DFT results

hcp Ru in P63/mmc (+2% biaxial strain in the (0001) plane) was studied in PBE, where its cell volume per atom equals 14.2 Å3/atom. In experiments on unstrained Ru (P63/mmc), the volume is 13.57 Å³/atom (diffraction).
Within PBEsol, HfSrSb2Te2 in P4mm is found to have a cell volume per atom of 27.6 Å3/atom.
Within PBE, ordered Hf0.5Zr0.5C in P4/mmm (+1% uniaxial strain along [001]) is found to have a mean transverse normal strain of -0.176 %.
A 2D slab of BiSbGa2Te6 (+1.5% biaxial strain in its plane) was studied in PBE (remark: doubtful), where its hole effective mass (harmonic mean over directions) equals 0.675 m0.
Co4LuB in P6/mmm (no spin) was studied in r2SCAN+rVV10, where its mean density of states in a window of roughly ±0.4 eV centred on EF equals 1.271 states/eV per atom.
NiPdCoMn in Pmm2 (+4.5% biaxial strain in the (001) plane) was studied in r²SCAN, where its mean density of states in a window of roughly ±0.2 eV centred on EF equals 0.487 states/eV per atom, its mean Fermi velocity ⟨vF⟩ equals 4.859 10⁵ m/s, its near-EF spin polarization equals -40.94 % and its max. atomic spin moment ms equals 3.815 Bohr magnetons.
SnSi2 in P-3m1 was studied in r²SCAN, where its mass per unit volume equals 3.978 g/cm³, its average nearest-neighbour interatomic distance equals 2.462 angstrom, its cell parameter a equals 4.057 angstrom, its c-axis lattice parameter equals 10.24 angstrom and its mean distance between the tin site and the 4 closest atoms equals 2.673 angstrom.
Within PBE, ordered Sn0.5Si0.5O2 in C222_1 is found to have an εs of 5.3.
CrSBr in Pmmn (spins alternating (110) planes) was studied in rev-vdW-DF2, where its magnetic moment equals 0.00 μ_B/atom. When CrSBr (orthorhombic layered van der Waals, Pmmn) is measured, the saturation moment per atom is 0.9167 μB (single crystal, in a saturating field, magnetization).
ScGe2SbSe5 in P3m1 was studied in rev-vdW-DF2, where its computed minimum direct energy gap equals 0.652 eV.
Pd5Ni4Co in P-6m2 was studied in PET-OMat-S (machine-learned potential), where its formation enthalpy equals 0.08 eV per atom.
corundum-type In2O3 in R-3c (-3% uniaxial strain along [0001]) was studied in PBE0@PBE, where its computed energy band gap equals 3.42 eV. Measurements on unstrained In2O3 (corundum (α), R-3c) find an optical gap of 3.7 eV.
Within LDA, ZrSe2 in Fm-3m is found to have a mean density of states in a window of roughly ±0.2 eV centred on EF of 0.713 states/eV per atom and a mean Fermi velocity ⟨vF⟩ of 2.833 10⁵ m/s.
Within PBEsol, TiSi3O8 in Cmmm is found to have a cell volume per atom of 8.5 Å3/atom.
Within MS2, Pb2SnI6 in P3m1 is found to have an electron band mass of 0.40 m0.
Within PBE, W2CdZnO8 in P2 is found to have a computed energy band gap of 2.93 eV.
Cu2PI in P3m1 was studied in PBEsol+D3(BJ), where its cell volume per atom equals 20.5 Å3/atom.
Within PBE, CdI2-type hafnium(IV) sulfide (+3% biaxial strain in the (0001) plane, other dimensions held) is found to have an electron band mass of 0.72 m0.
Within PET-OMat-S (machine-learned potential), zinc-blende tin monocarbide is found to have an arithmetic mean of the Voigt and Reuss shear moduli of 87.69 GPa, an isotropic Young's modulus in the Voigt–Reuss–Hill (VRH) scheme of 211.1 GPa, an elastic constant C11 of 198.8 GPa, an elastic constant C12 of 78.89 GPa, an elastic constant C44 of 113.2 GPa and a Poisson's ratio (Hill) of 0.204.
BiSb3SeTe5 in R3m was studied in r2SCAN+D3(BJ)-ATM (remark: doubtful: it includes the strain energy of another functional's geometry), where its formation enthalpy equals -0.17 eV per atom.
Mo2W in P-3m1 (-2.4% uniaxial strain along [0001]) was studied in PBEsol, where its cell volume per atom equals 15.3 Å3/atom.
ordered InP0.6As0.4 in R3m was studied in r²SCAN (remark: doubtful: it includes the strain energy of another functional's geometry), where its formation enthalpy equals -0.37 eV per atom.
cubic strontium titanium trioxide in Pm-3m (started as Pmmm) was studied in PBEsol, where its cell volume per atom equals 11.8 Å3/atom. In the lab, it shows a volume of 11.91 Å³/atom (diffraction).
Within LDA, Cu2InGaO4 in P2/m is found to have a computed minimum direct energy gap of 0.813 eV.